Computed values

Bi₄Ba₈O₁₇ [P1]; r2SCAN; volume 18 Å³ per atom
SrGd0.25Y1.75O4 [Pnma], random alloy; r2SCAN; volume 15 Å³ per atom
molybdenum digermanide [Pnma]; r2SCAN; volume 16 Å³ per atom [lab value: volume = 15.65 Å³/atom (diffraction)]
W0.949Hf0.051S2 [R3m], random alloy; r²SCAN+rVV10 (remark: The semilocal gap was 0.12 eV narrower at other k-points than at the end members' valleys, so the gap is too wide by about that); volume 18 Å³ per atom
PdAs2O6 [P-31m]; r2SCAN; volume 11 Å³ per atom
Sr₂CoB₂O₆ [C2/m]; r²SCAN+U; volume 11 Å³ per atom
CuW₀.₁₂₅Mo₀.₈₇₅O₄ [P-1], random solid solution; r2SCAN; volume 11 Å³ per atom
VMnCuO₄ [Cmcm]; r²SCAN+U; volume 12 Å³ per atom [lab value: volume = 11.67 Å³/atom (293 K, diffraction)]
Zr2Ti2N3 [C2/m]; r2SCAN; volume 12 Å³ per atom
NiZr₂P [P2₁/m]; r2SCAN; volume 17 Å³ per atom
Ti₂Al₀.₇₅In₀.₂₅C [P6₃/mmc], random solid solution; r2SCAN; volume 14 Å³ per atom
Mo₀.₅Nb₀.₅Se₂ [R3m], random solid solution; r²SCAN+rVV10; volume 21 Å³ per atom
Al₃YC₃ [R-3m], random solid solution; r2SCAN (remark: The cell didn't keep the structure that is given, since its atoms moved up to 1.2 Å from their sites, so its values are those of a distorted form); volume 14 Å³ per atom
CoBa₂B₆O₁₂ [R-3]; r²SCAN+U; volume 11 Å³ per atom [lab value: volume = 11.51 Å³/atom (diffraction)]
Mg₀.₂₅Zn₀.₇₅Te [P6₃mc], random solid solution; r²SCAN+rVV10; volume 29 Å³ per atom
Mo₂Dy₂O₇ [I4₁/a]; r²SCAN+U; volume 12 Å³ per atom